DFT results

Zn<sub>4</sub>Al [C2/m, monoclinic] by GGA-PBEsol => cell volume per atom 14.7 Å³/atom
TiNbMoGa [Cmm2] by HSE => cell volume per atom 16.1 Å³/atom
Y3AgZn3Si2 [P-62m] by GGA-PBEsol => bulk modulus B<sub>0</sub> 94 GPa
Zr2BC [Amm2] by HSE (remark: without LO-TO splitting) => highest-frequency Γ mode without LO–TO splitting 577 cm⁻¹
TiNbWN<sub>3</sub> [P-6, hexagonal] by MACE-MPA-0 (machine-learned potential) => elastic constant C<sub>44</sub> 112.3 GPa, isotropic Poisson ratio (VRH) 0.320, longitudinal sound velocity v<sub>l</sub> (polycrystalline) 7.432 km/s, shear sound speed (polycrystalline) 3.827 km/s, Debye temperature Θ<sub>D</sub> from the average sound velocity 589.9 K
Hf2TiSe4Te2 [P3m1] by SG4 (remark: doubtful: it includes the strain energy of another functional's geometry) => ΔH<sub>f</sub> -1.09 eV/atom
LiAs<sub>3</sub> [C2/m, monoclinic] by r²SCAN => cell volume per atom 19.9 Å³/atom
ordered Sn<sub>0.125</sub>Ge<sub>0.125</sub>Si<sub>0.75</sub> [Pmm2, orthorhombic] by PBE0 => calculated minimum direct band gap 1.555 eV
Rb3Cr3SeS5 [Cm] by GGA-PBEsol => ΔH<sub>f</sub> -0.89 eV/atom
Nb<sub>4</sub>SiC<sub>2</sub>P [P-6m2, hexagonal] by r²SCAN => ΔH<sub>f</sub> -0.78 eV/atom
Ti3NbCN3 [P4/mmm] by WC => electronic density of states near the Fermi level (within about 0.2 eV) 0.394 states/eV per atom
NaIrS2 [P3m1] by GGA-PBEsol => calculated band-gap energy 0.91 eV
Ga3Al2BAs6 [P3m1], +1.6% biaxial strain in the (0001) plane by GFN1-xTB (tight binding) => lowest zone-center optical phonon frequency (negative if imaginary) 33.16 cm⁻¹
Ba<sub>5</sub>Mg [P4/mmm, tetragonal] by GGA-PBEsol => cell volume per atom 52.1 Å³/atom
NaSbSSe [R3m] by GGA-PBEsol (remark: doubtful) => static dielectric constant κ 52.1
Ba<sub>2</sub>HFCl<sub>2</sub> [P-4m2, tetragonal] by WC (remark: doubtful) => directionally averaged hole effective mass (harmonic mean) 3.426 mₑ
Ti<sub>2</sub>TaSi<sub>3</sub> [Pmmm, orthorhombic] by MACE-MPA-0 (machine-learned potential) => cell volume per atom 14.6 Å³/atom
MoW<sub>2</sub>N<sub>6</sub> [C222, orthorhombic] by r²SCAN (remark: doubtful) => static dielectric constant κ 28.4
ordered Zn<sub>0.5</sub>Hg<sub>0.5</sub>Te [P3m1, trigonal], biaxially strained by -1.5% in the (11-20) plane by MGGAC => calculated minimum direct band gap 1.247 eV
Hf<sub>2</sub>Pd<sub>3</sub>Ag [P4mm, tetragonal], [001] axis strained uniaxially by +0.5% by GGA-PBEsol => electronic density of states near the Fermi level (within about 0.2 eV) 0.373 states/eV per atom, energy relative to the unstrained structure 0.298 meV/atom, uniaxial stress σ (positive in tension) 0.994 GPa
TiZrSnS<sub>6</sub> [Cm, monoclinic] by HSE06+D3(BJ) => average electron effective mass 0.57 mₑ
Hg5SSeTe3 [R3m] by Stillinger-Weber (force field) => cell volume per atom 30.6 Å³/atom
Rb<sub>2</sub>SBr<sub>4</sub>I<sub>2</sub> [C2/m, monoclinic] by GGA-PBEsol (remark: doubtful) => static dielectric constant κ 11.9
Sr<sub>2</sub>Sb<sub>2</sub>O<sub>2</sub>S<sub>3</sub> [C2/m, monoclinic] by GW (G0W0 from r²SCAN) => calculated band-gap energy 1.93 eV [expt.: Sr2Sb2O2S3 (P21/c): band gap 2.44 eV (powder, diffuse reflectance)]
Y<sub>2</sub>SiS [P4/mmm, tetragonal] by TM => electronic density of states near the Fermi level (within about 0.2 eV) 0.194 states/eV per atom, average Fermi velocity 5.673 10⁵ m/s
ordered Li<sub>3</sub>As<sub>0.5</sub>Sb<sub>0.5</sub> [P-6m2, hexagonal] by DFT-LDA => directionally averaged hole effective mass (harmonic mean) 0.419 mₑ
InAl<sub>5</sub>As<sub>3</sub>P<sub>3</sub> [P3m1, trigonal], biaxially strained by -3% in the (0001) plane by rev-vdW-DF2 => calculated band-gap energy 0.22 eV
RbFeSe<sub>2</sub> [C2/c, monoclinic], biaxially strained by +0.8% in the (010) plane by HSE => cell volume per atom 32.0 Å³/atom
BaLaNO [R3m, rhombohedral], biaxially strained by +1.5% in the (10-10) plane by TM => calculated band-gap energy 0.94 eV
Mo<sub>3</sub>Al<sub>5</sub> [Cmmm, orthorhombic] by GGA-PBEsol => electronic density of states near the Fermi level (within about 0.2 eV) 0.668 states/eV per atom, Voigt–Reuss–Hill shear modulus 74.39 GPa, isotropic Young's modulus in the Voigt–Reuss–Hill (VRH) scheme 194.2 GPa, isotropic Poisson ratio (VRH) 0.305, longitudinal sound velocity v<sub>l</sub> (polycrystalline) 6.706 km/s, shear sound speed (polycrystalline) 3.551 km/s
Ga3Al2As4Sb [Cm] by GGA-PBEsol => lowest zone-center optical phonon frequency (negative if imaginary) 55.59 cm⁻¹
AlBrI2 [P-1] by r²SCAN+D3(BJ) => lowest zone-center optical phonon frequency (negative if imaginary) 22.17 cm⁻¹